VFe (Pm-3m) was studied in r2SCAN (remark: doubtful), where its incompressibility equals 113 GPa. In experiments on it, the bulk modulus is 176 GPa (ultrasonic pulse-echo). Within SevenNet-0 (machine-learned potential), cubic Mg2CuCd (Fm-3m, no. 225) is found to have an incompressibility of 62 GPa.